Calculated properties

According to MACE-MPA-0 (machine-learned potential), ordered Si$_{3.5}$Ge$_{1.5}$C$_2$ (Imm2) ((001)-plane biaxial strain: +3%) has a mean atomic volume of 14.7 Å³/atom.

At the DFT (PBEsol) level, lanthanum scandium oxide (I4/mcm) (pressurized to 5 GPa) shows a mean atomic volume of 12.6 Å³/atom. Experiment gives LaScO3 (Pnma) at ambient pressure a volume of 13.31 Å³/atom (diffraction).

According to MEAM (force field), Fe$_3$Co (R$\bar{3}$m) has a mean atomic volume of 11.6 Å³/atom.

At the PET-MAD-S 1.6 (machine-learned potential) level, La$_2$Ag$_4$PbGa (R$\bar{3}$m) shows a mean atomic volume of 23.1 Å³/atom.

According to PET-OMAD-S (machine-learned potential), TiTaAl$_6$ (C2/m) has a mean atomic volume of 15.6 Å³/atom.

According to PBE+U, CaFe$_2$Mn$_2$O$_8$ (C2/m) has a mean atomic volume of 10.7 Å³/atom.

According to DFT (PBE), WCrO$_6$ (Pmma) has a mean atomic volume of 14.6 Å³/atom.

At the PET-MAD-S 1.6 (machine-learned potential) level, ordered Ge$_{2.5}$Si$_{0.5}$C (R3m) ((0001)-plane biaxial strain: -2%) shows a mean atomic volume of 16.2 Å³/atom.

At the DFT (PBE) level, PbSnSe$_2$ (R$\bar{3}$m) shows a mean atomic volume of 28.9 Å³/atom.

According to DFT (PBEsol), AlGa$_5$N$_6$ (Cm) has a mean atomic volume of 11.2 Å³/atom.

At the PET-MAD-S 1.6 (machine-learned potential) level, GeSi$_2$O$_6$ (C2) ((001)-plane biaxial strain: +2%) shows a mean atomic volume of 13.4 Å³/atom.

At the PBE+SOC level, hcp yttrium (P6$_3$/mmc) shows a mean atomic volume of 32.8 Å³/atom. When it is measured, the volume is 33.79 Å³/atom (diffraction).

At the r2SCAN meta-GGA level, tantalum(III) nitride (P6$_3$/mmc) ((0001)-plane biaxial strain: -4.5%) shows a mean atomic volume of 10.0 Å³/atom. Experimentally, unstrained TaN (P63/mmc) has a volume of 9.89 Å³/atom (diffraction).

According to DFT (PBEsol), InSnTe$_2$ (P4/mmm) ((001)-plane biaxial strain: -1%) has a mean atomic volume of 29.9 Å³/atom.

At the DFT (PBE) level, zirconium monosilicide (Cmmm) shows a mean atomic volume of 18.2 Å³/atom. In experiments on ZrSi (Cmcm), the volume is 17.49 Å³/atom (diffraction).

At the DFT (PBEsol) level, TaNbO5 (Pm) (+1% biaxial strain in the (001) plane) shows a mean atomic volume of 14.0 Å³/atom.

At the PET-OMat-S (machine-learned potential) level, ThPt$_2$Ge$_2$ (I4/mmm) shows a mean atomic volume of 19.4 Å³/atom.

According to DFT (PBEsol), SrCaRu2O6 (Imm2) (+0.75% uniaxial strain along [100]) has a mean atomic volume of 11.6 Å³/atom.

At the SevenNet-l3i5 (machine-learned potential) level, Hg$_3$Se$_2$Te (Imm2) shows a mean atomic volume of 32.9 Å³/atom.

At the DFT (PBEsol) level, In$_3$GaAl$_2$N$_6$ (Cm) ((001)-plane biaxial strain: -2.4%) shows a mean atomic volume of 12.6 Å³/atom.

At the SevenNet-l3i5 (machine-learned potential) level, ordered Al$_{0.75}$In$_{0.25}$N (I4/mmm) shows a mean atomic volume of 9.8 Å³/atom.

According to DFT (PBEsol), RbCuAlN$_2$ (P$\bar{4}$m2) ((001)-plane biaxial strain: +1.5%) has a mean atomic volume of 16.9 Å³/atom.

According to PET-OMat-S (machine-learned potential), Fe2Ni4GeSi (P4/mmm) (+2% biaxial strain in the (001) plane) has a mean atomic volume of 11.5 Å³/atom.

At the revPBE level, ordered W$_{0.5}$Mo$_{0.5}$N (P3m1) (pressurized to 2 GPa) shows a mean atomic volume of 10.3 Å³/atom.